At the optB88-vdW level, CrFeBi$_{2}$ (P$\bar{3}$m1) shows a magnetic moment of 1.08 μB per atom.
At the PBE level, ScMn$_{6}$Ge$_{6}$ (P6/mmm) (+2% uniaxial strain along [1-100]) shows a magnetic moment of 0.90 μB per atom.
At the r²SCAN+rVV10 level, TiPtSe2Te2 (P-3m1) (at 1 GPa) shows a magnetic moment of 0.05 μB per atom.
According to PBEsol, MnBi$_{2}$Se$_{4}$ (C2/m) (-0.5% biaxial strain in the (001) plane) has a magnetic moment of 0.71 μB per atom.
According to r2SCAN, NiO (P4/mmm) (on the lattice of SnO) has a magnetic moment of 0.69 μB per atom.
At the PBEsol level, MoV$_{3}$Se$_{8}$ (C2/m) (-2.4% biaxial strain in the (001) plane) shows a magnetic moment of 0.24 μB per atom.
At the PBEsol level, CuCdSn2O6 (R3) shows a magnetic moment of 0.10 μB per atom.
According to HSE03, WVS₃Se (P3m1, trigonal) (uniaxial [112̄0] strain of +3%, laterally clamped) has a magnetic moment of 0.17 μB per atom.
At the PBE level, WTi$_{2}$CrN$_{4}$ (P$\bar{3}$m1) (remark: not the ground state) shows a magnetic moment of 0.26 μB per atom.
At the PBE+U level, CuCrVO4 (Imma) shows a magnetic moment of 0.00 μB per atom.
According to r2SCAN, NiFe (Pm$\bar{3}$m) has a magnetic moment of 1.89 μB per atom. Experiment gives Fe0.5Ni0.5 (alloy, Fm-3m) a saturation moment per atom of 1.69 μB (experimental value quoted from Swartzendruber et al.).
At the LDA level, Fe$_{3}$RhN (Pm$\bar{3}$m) (+1.6% biaxial strain in the (111) plane) shows a magnetic moment of 1.42 μB per atom. As measured, unstrained Fe3RhN (Pm-3m) has a net moment of 1.66 μB/atom (from the saturation magnetisation).
According to rev-vdW-DF2, Ru$_{3}$HgC (Pm$\bar{3}$m) (-3% uniaxial strain along [110]) (remark: doubtful) has a magnetic moment of 0.00 μB per atom.
According to PBE, PtFeCo$_{3}$Ni$_{3}$ (P4mm) (-1% biaxial strain in the (001) plane) has a magnetic moment of 1.25 μB per atom.
According to PBE, NiPt (R$\bar{3}$m) has a magnetic moment of 0.53 μB per atom. In experiments on Ni0.5Pt0.5 (alloy, Fm-3m), the saturation moment per atom is 0.22 μB (average moment per atom).
According to r2SCAN, Fe$_{2}$AlO$_{4}$ (R3m) has a magnetic moment of 0.03 μB per atom.
At the PBE level, Cu3Au-type MnZn$_{3}$ (on the lattice of VZn3) shows a magnetic moment of 0.66 μB per atom.
At the PBEsol level, Ru$_{3}$Co (Pmm2) (on the lattice of Ru3Pt) shows a magnetic moment of 0.18 μB per atom.
According to mBJ, layered perovskite Rb$_{2}$MnF$_{4}$ has a magnetic moment of 0.00 μB per atom.
At the LDA level, high-temperature hexagonal CsCuCl$_{3}$ (P6$_{3}$/mmc) (remark: doubtful: the smearing may have much effect on the result) shows a magnetic moment of 0.19 μB per atom.
At the PBE level, La3PrO4Cl4 (I4mm) shows a magnetic moment of 0.17 μB per atom.
According to PBE, Ca$_{2}$FeTaO$_{6}$ (P4/mmm) has a magnetic moment of 0.35 μB per atom.
At the r2SCAN level, Ru$_{2}$Rh$_{3}$Co$_{3}$ (P3m1) (+3% biaxial strain in the (0001) plane) shows a magnetic moment of 1.00 μB per atom.
At the PBE level, an atomically thin sheet of VSnSe$_{4}$ (remark: doubtful) shows a magnetic moment of 0.16 μB per atom.